{"formula": "Al2NP", "sg": "R3m", "xc": "PW91", "energy of formation [eV/atom]": -0.78}
{"formula": "palladium platinum silicide (Pd4Pt2Si3)", "sg": "Amm2", "xc": "SevenNet-l3i5 (machine-learned potential)", "energy of formation [eV/atom]": -0.71}
{"formula": "Mg3ZnSnSiO8", "sg": "R3m", "xc": "r2SCAN+D3(BJ)-ATM", "energy of formation [eV/atom]": -2.54}
{"formula": "VPBr", "sg": "P63mc", "case": "sheet, 1 layer", "xc": "LDA", "remark": "doubtful: it includes the strain energy of another functional's geometry", "energy of formation [eV/atom]": -0.49}
{"formula": "barium magnesium germanide (BaMgGe)", "sg": "P4/nmm", "xc": "MACE-MPA-0 (machine-learned potential)", "energy of formation [eV/atom]": -0.54}
{"formula": "ordered Zr0.5Ti0.5O2", "sg": "Pmmm", "xc": "vdW-DF-cx", "remark": "doubtful: it includes the strain energy of another functional's geometry", "energy of formation [eV/atom]": -3.33, "experiment": "ZrTiO4 (alloy, Pbcn): formation enthalpy -2024 kJ/mol (298.15 K, oxide-melt solution calorimetry)"}
{"formula": "CoAg intermetallic", "sg": "P-6m2", "xc": "SevenNet-l3i5 (machine-learned potential)", "energy of formation [eV/atom]": 0.47}
{"formula": "Al3In3SbAs4P", "sg": "Cm", "xc": "PBEsol", "energy of formation [eV/atom]": -0.27}